LuZnIn2 (P4/mmm), element: Zn; r²SCAN, harmonic; minimum optical phonon frequency at q = 0 (r2SCAN, imaginary given as negative) 90 1/cm; r2SCAN wavenumber of the highest optical mode at Γ excluding the non-analytical term 156 1/cm; lowest cell-doubling phonon frequency (r2SCAN, negative if imaginary) -11 1/cm; softest unstable phonon frequency calculated with the r2SCAN functional (negative, or 0 if there is none) -11 1/cm; maximum phonon energy ħω_max (r²SCAN) 181 1/cm
tetragonal Mn2Pt4P (I4/mmm, no. 139); DFT (r2SCAN); enthalpy of formation -0.61 eV/atom
GaO(OH) (P21/m); r²SCAN+rVV10; cell volume per atom 8.7 Å^3/atom; vs measured: GaO(OH) (Pnma): volume = 8.19 Å³/atom (diffraction)
BeAl2Te4 (I-4); r²SCAN+rVV10; wavenumber of the lowest optical phonon at the Γ point 75 1/cm; highest Γ-point phonon frequency including LO–TO splitting 465 1/cm
Ga3Al2SbAs4 (Cm); hybrid DFT (HSE06); theoretical Eg 1.58 eV
K6NaAuSe3 (P63mc); a learned potential, quasi-harmonic to first order, on a structure that the potential relaxed and DFT didn't; αL (directional avg., 300 K, ML potential) 28.6 ppm/°C; Grüneisen parameter γ at 300 K (MLIP) 1.14; thermal pressure coefficient at 300 K from a machine-learning potential 1.44 MPa/K; linear thermal expansion coefficient along the a axis at 300 K from a machine-learning potential 20.8 ppm/°C; αb (300 K, MLIP) 20.8 ppm/°C; MLIP-predicted c-axis CTE at 300 K 44.3 ppm/°C
trigonal SnSeS (P-3m1, no. 164), temperature: 300, mass of: Se, mass: 32.1; Boltzmann equation in r²SCAN+rVV10, with Se's mass set to 32.1; relative coherence contribution to the lattice thermal conductivity at 300 K (BTE, r2SCAN, one element's mass changed) 1 %; four-phonon scattering fraction for heat-carrying modes at 300 K from the Boltzmann transport equation with r2SCAN and an altered atomic mass for one element 4 %; phonon mean free path at 50% cumulative lattice thermal conductivity at 300 K (BTE, r2SCAN, one element's mass changed) 55.2 nm
Os2TaGa (Fm-3m); DFT (r2SCAN); cell volume per atom 14.9 Å^3/atom
SrTiCl6 (P42/m); an independent-particle absorption spectrum (r²SCAN+rVV10, shifted to HSE06's gap); Δn at 589 nm 0.041; refractive index at 589 nm 2.01; theoretical blueshift of the optical absorption onset from the electronic band gap 0.09 eV
monoclinic Bi3CdO5I (P21, no. 4); r²SCAN+D4; theoretical minimum direct energy gap 2.56 eV
LiC2O2 (I4/m); DFT (r2SCAN); theoretical minimum direct energy gap 3.28 eV
Ti6OsSb (P4/mmm); DFT (r2SCAN); theoretical Eg 0.00 eV
trigonal Co2Al2Ge (P-3m1, no. 164); DFT (r2SCAN); cell volume per atom 13.2 Å^3/atom
orthorhombic MnAlSi (Fdd2, no. 43); DFT (r2SCAN); enthalpy of formation -0.26 eV/atom
KAsSe2 (P-1); r²SCAN+rVV10; pressure coefficient of the mean refractive index 99.10 10⁻³ per GPa; max. AOFM for longitudinal acoustic waves 367.86 10⁻¹⁵ s³/kg
monoclinic YTeBr (P21/m, no. 11); hybrid DFT (HSE06); theoretical minimum direct energy gap 2.32 eV